Simulation summary

With r2SCAN, we obtain for monoclinic Sr3Hg2P4 [C2/m] a lattice constant a of 16.18 Å, a b of 4.391 Å, a c lattice constant of 6.819 Å, a theoretical density of 5.842 g/cm3, a mean nearest-neighbor separation of 2.700 Å and a conventional unit-cell parameter β of 112.4 degrees.
With r2SCAN, we obtain for orthorhombic Au2CdGeS4 [Pmn21] (+0.8% equibiaxial strain in (100)) a lattice constant a of 7.832 Å, a b of 7.258 Å, a c lattice constant of 6.640 Å, a theoretical density of 6.223 g/cm3, a mean nearest-neighbor separation of 2.298 Å and a smallest first-neighbour distance of cadmium of 2.543 Å.
Calculations on cubic PmPo [Fm-3m] with PBEsol yield a lattice constant a of 6.376 Å, a theoretical density of 9.069 g/cm3 and a mean nearest-neighbor separation of 3.188 Å. In the lab, it shows a = 6.36 Å (diffraction).
With r2SCAN, we obtain for tetragonal Ni3Ag3Sn2 [P4mm] a lattice constant a of 4.098 Å, a c lattice constant of 7.444 Å, a theoretical density of 9.791 g/cm3, a mean nearest-neighbor separation of 2.657 Å, a smallest first-neighbour distance of silver of 2.731 Å and a maximum distance from Ag to its first-shell neighbors of 3.080 Å.
With r2SCAN, we obtain for rhombohedral Ti2Co3Ag2 [R3m] a lattice constant a of 2.775 Å, a c lattice constant of 45.58 Å, a theoretical density of 8.000 g/cm3 and a mean nearest-neighbor separation of 2.637 Å.
Calculations on monoclinic Ag2CuS2 [P21/c] (at 16 gigapascals) with PBEsol yield a lattice constant a of 3.194 Å, a b of 7.709 Å, a c lattice constant of 5.808 Å, a theoretical density of 7.975 g/cm3, a mean nearest-neighbor separation of 2.385 Å and a smallest first-neighbour distance of copper of 2.252 Å.
Calculations on Nb2InO6 [C2/m] (at 16 GPa) with r2SCAN yield a lattice constant a of 9.787 Å, a b of 3.665 Å, a c lattice constant of 6.600 Å, a theoretical density of 6.214 g/cm3, a mean nearest-neighbor separation of 1.908 Å and a smallest first-neighbour distance of niobium of 1.877 Å.
With r2SCAN, we obtain for Ti3Co4Cu [R-3m] a lattice constant a of 4.092 Å, a c lattice constant of 20.12 Å, a theoretical density of 7.562 g/cm3 and a mean nearest-neighbor separation of 2.446 Å.
Calculations on Si5C [P2/m] (-2.25% biaxial strain in the (001) plane) with r2SCAN yield a lattice constant a of 6.129 Å, a b of 3.491 Å, a c lattice constant of 8.914 Å, a theoretical density of 2.654 g/cm3, a mean nearest-neighbor separation of 2.068 Å and a smallest first-neighbour distance of carbon of 1.632 Å.
Calculations on In2GaAlN4 [Amm2] with HSE06 yield a lattice constant a of 3.314 Å, a b of 6.628 Å, a c lattice constant of 9.482 Å, a theoretical density of 6.098 g/cm3, a mean nearest-neighbor separation of 1.982 Å and a smallest first-neighbour distance of gallium of 1.960 Å.
Calculations on trigonal Sn7Ge7Si2 [P3m1] with r2SCAN yield a lattice constant a of 4.265 Å, a c lattice constant of 28.02 Å, a theoretical density of 5.251 g/cm3, a mean nearest-neighbor separation of 2.550 Å, a smallest first-neighbour distance of silicon of 2.395 Å and a maximum distance from Si to its first-shell neighbors of 2.610 Å.
With r2SCAN, we obtain for orthorhombic UVC2 [Pnma] (+0.75% [001] uniaxial strain) a lattice constant a of 5.542 Å, a b of 3.182 Å, a c lattice constant of 10.81 Å, a theoretical density of 10.90 g/cm3, a mean nearest-neighbor separation of 2.150 Å and a smallest first-neighbour distance of carbon of 2.058 Å. Experiment gives UVC2 (Pnma) a = 5.523, b = 3.25, c = 10.714 Å (on the paper's own axes).
Calculations on monoclinic CoNi2 [C2/m] (-3% [010] uniaxial strain) with PBEsol yield a lattice constant a of 7.811 Å, a b of 3.355 Å, a c lattice constant of 4.950 Å, a theoretical density of 9.490 g/cm3, a mean nearest-neighbor separation of 2.409 Å and a smallest first-neighbour distance of nickel of 2.407 Å.
Calculations on monoclinic Ir8Ni3 [C2/m] (at 5 gigapascals) with r2SCAN yield a lattice constant a of 8.409 Å, a b of 3.720 Å, a c lattice constant of 9.576 Å, a theoretical density of 19.64 g/cm3, a mean nearest-neighbor separation of 2.628 Å and a smallest first-neighbour distance of iridium of 2.618 Å.
With r2SCAN, we obtain for cubic GeC2N4 [Pn-3m] a lattice constant a of 6.857 Å, a theoretical density of 1.573 g/cm3 and a mean nearest-neighbor separation of 1.283 Å.
With PBEsol, we obtain for orthorhombic HgGeSe [Pmn21] (+1.2% equibiaxial strain in (001)) a lattice constant a of 3.789 Å, a b of 7.194 Å, a c lattice constant of 5.553 Å, a theoretical density of 7.727 g/cm3, a mean nearest-neighbor separation of 2.738 Å and a smallest first-neighbour distance of germanium of 2.599 Å.
With PBEsol, we obtain for rhombohedral TlHF2 [R-3m] a lattice constant a of 4.233 Å, a c lattice constant of 14.82 Å, a theoretical density of 5.272 g/cm3 and a mean nearest-neighbor separation of 1.555 Å.
Calculations on orthorhombic WMoIr2Co4 [Amm2] (+1% equibiaxial strain in (001)) with PBEsol yield a lattice constant a of 4.182 Å, a b of 5.315 Å, a c lattice constant of 8.996 Å, a theoretical density of 14.95 g/cm3, a mean nearest-neighbor separation of 2.547 Å and a smallest first-neighbour distance of iridium of 2.553 Å.
With PBEsol, we obtain for D03 Fe3Al a lattice constant a of 5.686 Å, a theoretical density of 7.028 g/cm3 and a mean nearest-neighbor separation of 2.462 Å. As measured, it has a = 5.791 Å and a density of 6.72 g/cm³.
With HSE06, we obtain for monoclinic Cd3BeS2Te2 [Pm] (+0.75% equibiaxial strain in (001)) a lattice constant a of 7.349 Å, a b of 4.260 Å, a c lattice constant of 7.412 Å, a theoretical density of 5.086 g/cm3, a mean nearest-neighbor separation of 2.421 Å and a smallest first-neighbour distance of tellurium of 2.448 Å.
Calculations on monoclinic SiO2 [P21/c] (-1% equibiaxial strain in (001)) with PBEsol yield a lattice constant a of 13.82 Å, a b of 4.982 Å, a c lattice constant of 17.44 Å, a theoretical density of 2.072 g/cm3, a mean nearest-neighbor separation of 1.614 Å and a smallest first-neighbour distance of silicon of 1.605 Å. In experiments on unstrained SiO2 (phase not stated), the density is 2.65 g/cm³ (crystalline).
With HSE06, we obtain for AgCuHgSiSe4 [I-4] a lattice constant a of 5.831 Å, a c lattice constant of 11.44 Å, a theoretical density of 6.115 g/cm3 and a mean nearest-neighbor separation of 2.406 Å.
With HSE06+D3, we obtain for monoclinic S [P21/c] (at 6 gigapascals) a lattice constant a of 9.906 Å, a b of 6.779 Å, a c lattice constant of 13.76 Å, a theoretical density of 2.662 g/cm3, a mean nearest-neighbor separation of 2.017 Å and a smallest first-neighbour distance of sulfur of 2.014 Å. Experiment gives S (rhombic α, Fddd) at ambient pressure a density of 2.07 g/cm³ (293 K).
Calculations on tetragonal Mg2ScZn [I4/mmm] with r2SCAN yield a lattice constant a of 4.550 Å, a c lattice constant of 15.57 Å, a theoretical density of 3.274 g/cm3 and a mean nearest-neighbor separation of 2.895 Å.
Calculations on 21R-SiC (at 8 gigapascals) with r2SCAN yield a lattice constant a of 3.044 Å, a c lattice constant of 52.27 Å, a theoretical density of 3.333 g/cm3, a mean nearest-neighbor separation of 1.864 Å, a smallest first-neighbour distance of carbon of 1.863 Å and a maximum distance from C to its first-shell neighbors of 1.872 Å. Experimentally, SiC (21R, R3m) at ambient pressure has a = 3.08, c = 52.89 Å. Experimentally, SiC (phase not stated) at ambient pressure has a density of 3.16 g/cm³ (ceramic, 293 K, sintered).
Calculations on Mn3AsCl2Br [Pm] with PBEsol yield a lattice constant a of 6.700 Å, a b of 3.865 Å, a c lattice constant of 7.390 Å, a theoretical density of 3.389 g/cm3, a mean nearest-neighbor separation of 2.422 Å and a conventional unit-cell parameter β of 90.12 degrees.
With r2SCAN, we obtain for TiS [P63/mmc] a lattice constant a of 3.268 Å, a c lattice constant of 6.415 Å, a theoretical density of 4.475 g/cm3 and a mean nearest-neighbor separation of 2.476 Å. In the lab, TiS (P63/mmc) shows a = 3.3, c = 6.44 Å (NiAs type, low-temperature form) and a density of 4.46 g/cm³ (hexagonal, theoretical density).
Calculations on tetragonal Sr2CoPd3Ga4 [P-4m2] with PBEsol yield a lattice constant a of 4.268 Å, a c lattice constant of 10.36 Å, a theoretical density of 7.326 g/cm3 and a mean nearest-neighbor separation of 2.656 Å.
Calculations on orthorhombic NiAgCu12Ge2 [Imm2] (-1.2% equibiaxial strain in (001)) with r2SCAN yield a lattice constant a of 5.112 Å, a b of 8.339 Å, a c lattice constant of 9.044 Å, a theoretical density of 9.255 g/cm3, a mean nearest-neighbor separation of 2.507 Å and a smallest first-neighbour distance of copper of 2.477 Å.
Calculations on tetragonal Co5Pd [P4/mmm] (-1.5% equibiaxial strain in (110)) with PBEsol yield a lattice constant a of 2.541 Å, a c lattice constant of 10.24 Å, a theoretical density of 10.08 g/cm3, a mean nearest-neighbor separation of 2.411 Å, a smallest first-neighbour distance of palladium of 2.541 Å and a maximum distance from Pd to its first-shell neighbors of 2.629 Å.
Calculations on trigonal TiSnPtSe6 [P312] (at 6 gigapascals) with r²SCAN+rVV10 yield a lattice constant a of 6.297 Å, a c lattice constant of 5.566 Å, a theoretical density of 7.259 g/cm3, a mean nearest-neighbor separation of 2.535 Å, a smallest first-neighbour distance of titanium of 2.550 Å and a maximum distance from Ti to its first-shell neighbors of 2.550 Å.
Calculations on rhombohedral RaMoF6 [R-3m] (-1% equibiaxial strain in (11-20)) with r2SCAN yield a lattice constant a of 7.611 Å, a c lattice constant of 7.378 Å, a theoretical density of 5.809 g/cm3, a mean nearest-neighbor separation of 2.065 Å, a smallest first-neighbour distance of fluorine of 1.944 Å and a maximum distance from F to its first-shell neighbors of 2.001 Å.